Experimentally, ScNbO4 (monoclinic wolframite-type, P2/c) has a band gap of 4.8 eV (powder, UV-vis diffuse reflectance). PBE predicts that scandium orthoniobate (ScNbO4) (space group P-4m2) has a theoretical minimum vertical band gap of 2.157 eV.
WC predicts that Al7N2P3As2 (space group Cm) has a theoretical minimum vertical band gap of 0.849 eV.
HSE06@PBE predicts that BiLaBaCl8 (space group C2) (-1% [010] uniaxial strain) has a theoretical minimum vertical band gap of 4.505 eV.
PBE+D3(BJ) gives AsSbSeTe2 (space group Cm) (remark: doubtful: the gap is so narrow that the bands may be crossed or inverted) a theoretical minimum vertical band gap of 0.161 eV.